Simulation summary

compound; symmetry; case; method; calculated E_gap [eV]; observed
In2Al3P5; Imm2, No. 44; at the lattice parameters of In2Al3As5; HISS; 2.50; -
Al5P4Sb; I-4; -; PBEsol0; 2.61; -
NaLiAgBi; F-43m, No. 216; -; LDA; 0.00; -
MoN2; P-6m2; at 10 GPa; HSE06; 1.35; -
ZrNbVN3; P6322, No. 182; -; r²SCAN; 0.00; -
pyrite-type germanium dioxide; -; -; GGA-PBEsol; 1.14; GeO2 (rutile, P42/mnm): band gap 4.68 eV (10 K, optical absorption)
LaNiAl4Ge2; R-3m; -2% biaxial strain in the (0001) plane; HISS+SOC; 0.00; -
InGa5Sb5As; P3m1; -; rSCAN; 0.00; -
Hg7Sn; Fm-3m, No. 225; -; HSE06; 0.00; -
SrO; P63/mmc; -; r²SCAN+SOC; 3.03; SrO (Fm-3m): band gap 5.8 eV
CdZn3Se2Te2; Cm, No. 8; biaxial ε_∥ = +1.2%, (001) plane; GLLB-SC; 1.12; -
MoSSe; Cm, No. 8; biaxial ε_∥ = +0.75%, (100) plane; r²SCAN+rVV10; 0.90; MoSSe (P3m1): optical gap 1.78 eV (film, 1 layer, 0 K, photoluminescence of the neutral exciton)
BaTiWO6; P312; -; MS1; 3.35; -
LaCo3Pd2; Cmmm, No. 65; under uniaxial strain of -2% in the [010] direction; HISS; 0.00; -
CdZn3S3Se; R3m, No. 160; -; B3PW91; 2.65; -
TaAlPt3; Cmcm, No. 63; at the lattice parameters of TaAlRu3; HSE06; 0.00; -